First-principles data

When Al3SbTe3 [P63mc] is calculated with r2SCAN+rVV10, the average volume per atom is 31.0 Å³/atom.
When In2Hf3N4 [#164] is calculated with r2SCAN, the average volume per atom is 15.1 Å³/atom.
We ran r2SCAN on BiSiBO5 [P31] and found that its E_f is -2.35 eV/atom.
We ran r2SCAN on the La2RhTaO7 (101) surface [#74] (remark: may be polar) and found that its surface energy is 1.08 J/m².
We ran HSE06 on MoO2 (molybdenum(IV) oxide) [#62] and found that its calculated smallest direct band-gap energy Eg,dir is 1.64 eV.
When the K2AgNbS4 (001) surface [#70] (against: InP) is calculated with HSE06, as a correction to r2SCAN+rVV10 (remark: about 0.7 eV less on a face of like energy), the IP (HSE06) is 5.50 eV and the electron affinity (EA) from the HSE06 hybrid functional is 2.43 eV.
When BaAl2ON2 [#29] is calculated with r2SCAN+rVV10, the D_calc is 4.59 g/cm3, the energy above the lowest-energy combination of other phases is 126 meV atom⁻¹ and the cohesive energy of the solid is 5.63 eV/atom.
When Ag2Ti4O9 [#2] is calculated with PBEsol, the average volume per atom is 12.5 Å³/atom.
We ran r2SCAN on LiSc2Ti2N5 [P41] and found that its E_f is -1.82 eV/atom.
We ran r2SCAN+rVV10 on YbSn2P2 [#166] and found that its E_f is -0.64 eV/atom.
When NdMg2P2 [#164] is calculated with r2SCAN, the average volume per atom is 21.6 Å³/atom.
When the MoTc2B (112) surface [#63] is calculated with r2SCAN, the surface energy is 3.18 J/m².
We ran HSE06+D3 on Li3(CO3)(OH) [#2] and found that its calculated energy gap is 7.32 eV.
When Sc2CuIn [Fm-3m] (face: (1 0 0)) is calculated with a learned potential, on slabs that it relaxed and DFT didn't, the area-weighted surface energy of the Wulff shape (MLIP-relaxed slabs, no DFT relaxation) is 1.46 J/m², the percentage area of the dominant form in the equilibrium habit, from slabs optimised with a machine-learned interatomic potential and not DFT is 54 %, the equilibrium morphology flatness from MLFF-optimised slabs without DFT re-optimisation is 1, the elongation of the Wulff polyhedron based on surface slabs relaxed by a machine-learned force field instead of DFT is 1, the Wulff shape sphericity (MLIP-relaxed slabs, no DFT relaxation) is 0.96 and the proportion of the equilibrium habit covered by {100} faces, based on MLP-relaxed slabs without DFT re-relaxation is 1 %.
We ran r2SCAN+rVV10 on the CaBe2Te2 (10-17) surface [#166] and found that its surface energy is 0.55 J/m².
We ran r2SCAN on the Ti4PbC3 (0001) surface [#166] and found that its surface energy is 1.18 J/m².
When CuTaO3 [#12] is calculated with r2SCAN, the D_calc is 7.07 g/cm3, the energy above the lowest-energy combination of other phases is 42 meV atom⁻¹ and the cohesive energy of the solid is 6.35 eV/atom.
We ran r2SCAN+rVV10 on K4Na14Ba9O18 [#164] and found that its D_calc is 4.20 g/cm3, its energy above the lowest-energy combination of other phases is 19 meV atom⁻¹ and its cohesive energy of the solid is 3.94 eV/atom.
We ran r2SCAN on the Mg6Zn7InTe7Se7 (02-21) surface [#146] (remark: may be polar) and found that its surface energy is 0.51 J/m².
When the (131) surface of MoGa2 [Cmcm] is calculated with r2SCAN, the work function Φ is 4.42 eV.
When Mg3WN4 [#26] is calculated with G0W0 from r2SCAN, the calculated Eg^QP (G₀W₀) is 5.04 eV.
We ran evGW0 on ZrCuSiAs-type LaZnAsO [#129] and found that its calculated energy gap is 1.77 eV. In experiments on LaZnAsO (P4/nmm), the band gap is 1.5 eV (tetragonal ZrCuSiAs-type, quoted from earlier work).
When CuNb7S16 [P2/c] is calculated with optB88-vdW, the net spin moment is 0.00 μB/atom.
We ran r2SCAN on a neutral O vacancy in NaLaHf2O6 [Pmn21] (O-rich) and found that its E_f is 6.93 eV.